quadruple perovskite LaCu3Ru4O12: theory against experiment

Debye temperature: experiment: 480 K (polycrystal, calorimetric, T³ term of the heat capacity) | calculated: r2SCAN meta-GGA 535 K
Lattice constant a: experiment: 7.477 Å (295 K, powder X-ray diffraction); 7.478 Å (295 K, powder X-ray diffraction); 7.475 Å (175 K, neutron powder diffraction) | calculated: r2SCAN meta-GGA 7.451 Å